When B32 InLi is calculated with optB88-vdW, the bulk modulus is 33 GPa. Experimentally, it has a bulk modulus of 47 GPa.
When TiCu₃LiS₄ (P-43m) is calculated with PBEsol, the volume is 17.7 Å³/atom.
When orthorhombic PtGe is calculated with PET-OMATPES (a learned potential that was trained on r2SCAN), at its own relaxed structure and not DFT's, the formation energy is -0.48 eV/atom. Measurements on PtGe (Pnma) find a formation enthalpy of -91 kJ/mol (by direct synthesis calorimetry).
We ran PBEsol on L12 Al₃Sc and found that its lattice constant a is 4.073 Å. Measurements on Al3Sc (Pm-3m) find a = 4.103 Å (L12 ordered cubic, 300 K).